Computed values

formula & symmetry & system & functional & remark & highest-frequency Γ mode without LO–TO splitting [cm⁻¹] & measured \\
\hline
MnRuPtPd & #47 & - & MACE-MPA-0 (machine-learned potential) & not the ground state; without LO-TO splitting & 193 & - \\
LiRhAl$_2$ & #225 & +1% biaxial strain in the (001) plane & PBEsol & without LO-TO splitting & 453 & - \\
Y$_2$InN$_3$ & #71 & - & PBEsol & without LO-TO splitting & 510 & - \\
ZrSnS4 & P-4m2 & - & PBE & without LO-TO splitting & 359 & - \\
ZrGe$_2$SiS$_8$ & #12 & - & SevenNet-0 (machine-learned potential) & doubtful: it relaxed to a cell whose proportions differ from the given one's by over 8%; without LO-TO splitting & 406 & - \\
Al$_2$PAs & #160 & - & r²SCAN+D3(BJ) & without LO-TO splitting & 455 & - \\
Al4TeSeS2 & P3m1 & - & SevenNet-0+D3(BJ) (machine-learned potential) & without LO-TO splitting & 457 & - \\
InGa$_3$Te$_2$Se$_2$ & #156 & +2% uniaxial strain along [0001], other dimensions held & PBE+D3(BJ) & without LO-TO splitting & 279 & - \\
PrSc$_3$B$_4$O$_{12}$ & #155 & - & MACE-MPA-0+D3(BJ) (machine-learned potential) & without LO-TO splitting & 1232 & - \\
LiMgAuSn & F-43m & - & r²SCAN & without LO-TO splitting & 302 & - \\
Cd$_2$ZnTe$_3$ & #44 & -3% biaxial strain in the (010) plane & bond-order (force field) & without LO-TO splitting & 243 & - \\
2H-tungsten telluride & #194 & - & LDA & without LO-TO splitting & 245 & - \\
dicobalt silicide (Co$_2$Si) & #225 & - & LDA & without LO-TO splitting & 444 & - \\
Fe6MnPt & P4/mmm & - & PET-OMat-S (machine-learned potential) & without LO-TO splitting & 292 & - \\
wurtzite gallium(III) nitride & #186 & +1% biaxial strain in the (0001) plane & PBEsol & without LO-TO splitting & 669 & unstrained GaN (P63mc): highest zone-centre phonon = 692 cm⁻¹ (300 K, inelastic x-ray scattering) \\
silicon dioxide (SiO$_2$) & #74 & +1.6% biaxial strain in the (100) plane, other dimensions held & CHGNet 0.3.0 (machine-learned potential) & without LO-TO splitting & 1147 & unstrained SiO2 (rutile (stishovite), P42/mnm): highest zone-centre phonon = 967 cm⁻¹ (Raman scattering) \\
cubic perovskite RbMgF3 & Pm-3m & - & PBEsol & without LO-TO splitting & 402 & - \\
Zn$_3$S$_2$Se & #156 & +2.4% biaxial strain in the (0001) plane & PBEsol & without LO-TO splitting & 326 & - \\
Mg$_2$Ni & #140 & - & MACE-MPA-0 (machine-learned potential) & without LO-TO splitting & 265 & - \\
Cd4SSeTe2 & Pm & at 1 GPa & Stillinger-Weber (force field) & without LO-TO splitting & 345 & - \\
rocksalt sodium iodide & - & - & PBE & doubtful; without LO-TO splitting & 115 & NaI (Fm-3m): highest zone-centre phonon = 115 cm⁻¹ (film, far-infrared transmission) \\
cubic cadmium telluride & - & +2% biaxial strain in the (111) plane & CHGNet 0.3.0+D3(BJ) (machine-learned potential) & without LO-TO splitting & 118 & unstrained CdTe (F-43m): highest zone-centre phonon = 141 cm⁻¹ (Raman scattering) \\
Fe$_2$Co$_2$Pd$_3$ & #107 & - & PET-OMat-S (machine-learned potential) & without LO-TO splitting & 248 & - \\
Mg2HgS2Se & P3m1 & on the lattice of Cd2HgS2Se & PBEsol & without LO-TO splitting & 306 & - \\